Calculated properties

DFT (LDA) predicts that BCT-zinc oxide has a formation energy per atom of -1.73 eV atom⁻¹. In the lab, ZnO (P63mc) shows a formation enthalpy of -348.28 kJ/mol (298.15 K).
r2SCAN+rVV10 predicts that vanadium(III) oxychloride (Pmmn) has an atomic volume of 16.3 A^3/atom. In the lab, it shows a volume of 16.44 Å³/atom (diffraction).
DFT-PBEsol predicts that a two-dimensional structure of indium oxychloride has an E_vac − E_CBM of 4.91 eV.
DFT-r2SCAN predicts that cubic K2SiF6 (Fm-3m) (-1.5% uniaxial strain along [111]) has a low-frequency dielectric constant of 4.9.
DFT-PBEsol gives ordered MgS0.25Se0.25Te0.5 (P-42m) (+1% biaxial strain in the (001) plane, other dimensions held) a mean NN distance of 2.591 Å, a min. Mg–1NN distance of 2.514 Å and a maximum first-shell bond length around magnesium of 2.770 Å.
DFT-PBEsol gives TiSiC2 (P3m1) a calculated electronic band gap of 1.09 eV.
DFT-r2SCAN predicts that chalcopyrite-type zinc silicon phosphide has an atomic volume of 18.9 A^3/atom.
DFT-PBEsol predicts that ordered InTe0.5S0.5 (Ima2) has a formation energy per atom of -0.32 eV atom⁻¹.